DFT results

| Compound | Symmetry | Case | Functional | Remark | Result | lab value |
|---|---|---|---|---|---|---|
| 1T-zirconium(IV) telluride | P-3m1, trigonal | - | r2SCAN | - | net moment 0.00 μB per atom | - |
| (111) fluorite-type cobalt disilicide surface | - | ISPIN = 1 | PBEsol | - | work function 5.14 eV | CoSi2 (Fm-3m): work function 4.55 eV (polycrystal) |
| thorium oxide telluride | P4/nmm, tetragonal | - | r2SCAN+rVV10 | no self-trapped carrier was found | hole self-trapping energy 0.00 eV | - |
| Ag8Rh | I4/mmm, tetragonal | - | r2SCAN | - | density 10.59 g/cm³; energy above competing phases 76 meV/atom; cohesive energy 3.08 eV/atom; states at Fermi level 0.35 per eV per atom | - |
| (011) GePd4 surface | P-1, triclinic | - | r2SCAN | - | surface energy 1.36 J/m² | - |
| GeLaSb | Cmcm, orthorhombic | - | r2SCAN+rVV10 | - | net moment 0.00 μB per atom | - |
| trinickel bis(arsenate) | Cmce, orthorhombic | - | r2SCAN | the magnetic order is undecided | net moment 0.15 μB per atom | - |
| GeS27Zn26 | F-43m, cubic | - | r2SCANh | - | energy of formation -0.97 eV per atom | - |
| AuBa2InO4 | P4/mmm, tetragonal | - | r2SCAN+rVV10 | - | shear modulus 21 GPa; Young's modulus 58 GPa | - |
| AsKNa2O4 | I-42m, tetragonal | - | r2SCAN | - | volume 14.8 Å³ per atom | - |
| Ca3MgTe4 | Cmmm, orthorhombic | - | an optimally tuned hybrid (PBE-based) | - | tuned share of exact exchange at short range 39.2 %; spread of the Wannier function that it's tuned on 2.96 Å² | - |
| zincblende cadmium(II) telluride | F-43m, cubic | - | r2SCANh | - | volume 35.2 Å³ per atom | volume 34.01 Å³/atom (diffraction) |
| L11 CuNi | R-3m, rhombohedral | - | r2SCAN+rVV10 | - | density 9.44 g/cm³; energy above competing phases 39 meV/atom; cohesive energy 4.48 eV/atom; states at Fermi level 0.57 per eV per atom | - |
| AlBCu2Se4 | I-4, tetragonal | - | DD-RSH-CAM with spin-orbit coupling | - | computed band gap 3.01 eV | - |
| Ni3CdN | Pm-3m | - | r2SCAN | - | energy of formation -0.10 eV per atom | - |
| Rb3Mg2Br7 | I4/mmm | - | r2SCAN+rVV10 | - | energy of formation -1.86 eV per atom | - |
| CaCdSi2P4 | I-4 | - | r2SCAN | - | density 3.15 g/cm³; energy above competing phases 76 meV/atom; cohesive energy 3.73 eV/atom | - |
| AgAl7Ba2 | P4mm, tetragonal | - | r2SCAN | - | energy of formation -0.28 eV per atom | - |
| (111) LuRh2Tl surface | Fm-3m, cubic | - | r2SCAN | - | surface energy 1.65 J/m² | - |
| AlGaS4Zn | I-4, tetragonal | - | r2SCAN+rVV10 | - | computed band gap 3.50 eV | - |
| Zn4Se3S | P-43m | interstitial O | the study of a defect in DD-RSH-CAM (with r2SCAN's lattice and size correction) | - | defect's donor level by DD-RSH-CAM, below the conduction-band bottom 2.63 eV; defect's acceptor level by DD-RSH-CAM, above the valence-band top 2.22 eV; defect's deepest level by DD-RSH-CAM, from the nearer band edge 1.02 eV | - |
| As3Y4 | I-43d, cubic | - | r2SCAN | - | bulk modulus 70 GPa | - |
| MgB2C2 | Cmce | - | r2SCAN+rVV10 | - | energy of formation -0.23 eV per atom | - |
| (213) Cd3Pd surface | I4/mmm, tetragonal | - | r2SCAN | - | surface energy 0.83 J/m² | - |